We ran LAK on Cu2NiSn [Fm-3m] (remark: doubtful: it includes the strain energy of another functional's geometry) and found that its formation energy is 0.15 eV per atom. In the lab, Cu2NiSn (alloy, Fm-3m) shows a formation enthalpy of -56.39 kJ/mol (298 K, tin solution drop calorimetry).
When ordered Ta0.5Nb0.5N [Imm2] is calculated with DFT (PBEsol), the formation energy is -1.58 eV per atom.
When cadmium diphosphide (CdP2) [I4122] is calculated with DFT (r2SCAN) (remark: doubtful: it includes the strain energy of another functional's geometry), the formation energy is -0.17 eV per atom.
When Sr2SnTiO6 [Pmm2] is calculated with DFT (PBEsol), the formation energy is -2.79 eV per atom.
We ran MS2 on Ag2ZnSnH8 [P3m1] (remark: doubtful: it includes the strain energy of another functional's geometry) and found that its formation energy is 0.50 eV per atom.
We ran r²SCAN+D4 on In6Se5S [Cm] (remark: doubtful: it includes the strain energy of another functional's geometry) and found that its formation energy is -0.68 eV per atom.
We ran DFT (LDA) on Cs2SnSe3 [C2/m] and found that its formation energy is -0.91 eV per atom.
When NaLaZr2O6 [Fm-3m] is calculated with revTPSS (remark: doubtful: it includes the strain energy of another functional's geometry), the formation energy is -3.08 eV per atom.
When scandium niobate (ScNbO4) [P-4m2] is calculated with DFT (PBEsol), the formation energy is -3.08 eV per atom.
When WSn2 [P6422] is calculated with DFT (PBE), the formation energy is 0.51 eV per atom.
We ran PBE+D3 on cadmium iodide (CdI2) [R-3m] and found that its formation energy is -0.84 eV per atom. Experimentally, CdI2 (phase not stated) has a formation enthalpy of -48.6 kcal/mol (298 K).
We ran PET-OMat-S (machine-learned potential) on NbWB4 [P-6m2] and found that its formation energy is -0.45 eV per atom.
When ordered W0.5Mo0.5N [Cc] is calculated with SevenNet-0 (machine-learned potential), the formation energy is -0.38 eV per atom.
When ordered SnS0.75Se1.25 [Cm] (Cm ordered phase, 46% dissimilar pairs) is calculated with PET-OMat-S+D3(BJ) (machine-learned potential), the formation energy is -0.44 eV per atom.
When CuInO2 [P4mm] is calculated with SevenNet-0 (machine-learned potential) (remark: doubtful: it includes the strain energy of another functional's geometry), the formation energy is -0.79 eV per atom.
We ran PET-OMat-S (machine-learned potential) on Cs2AuScI6 [P4/mmm] and found that its formation energy is -1.20 eV per atom.